Crystal  Symmetry  Case  Functional  Remark  Result  experiment
calcium bromide chloride  Pca21, no. 29  -  r2SCAN, at 0 K, by one route  -  Ps 22.3 μC/cm²  -
CsAu2Bi2  I4/mmm, no. 139  wavelength: 1550, thickness: 10  PBE, from the optical spectrum  -  free-carrier plasma frequency ωp 3.21 eV  -
orthorhombic gallium(III) selenide  -  -  r²SCAN  -  minimum direct band gap in r2SCAN (starting point of the model) 1.18 eV  Ga2Se3 (α, sphalerite, F-43m): smallest direct gap = 2.1 eV
LaAs2O4I  Amm2, no. 38  -  r2SCAN+rVV10  -  volume per atom 19.0 A^3/atom  -
InPS4  I-4  -  HSE  -  theoretical band-gap energy 3.32 eV  band gap = 3.44 eV
TbFeN2  P4/mmm, no. 123  -  r²SCAN  4f moments left out  magnetization M 0.00 μ_B/atom  -
LiPtAuIn4  P4/mmm  -  r²SCAN  -  ρ_calc 10.16 g/cc; energy above the lowest-energy combination of other phases 28 meV atom⁻¹; E_coh 3.36 eV atom⁻¹; D(EF) 0.26 per eV per atom  -
Zn2Se4O9  P2, no. 3  -  r2SCAN+rVV10  -  magnetization M 0.00 μ_B/atom  -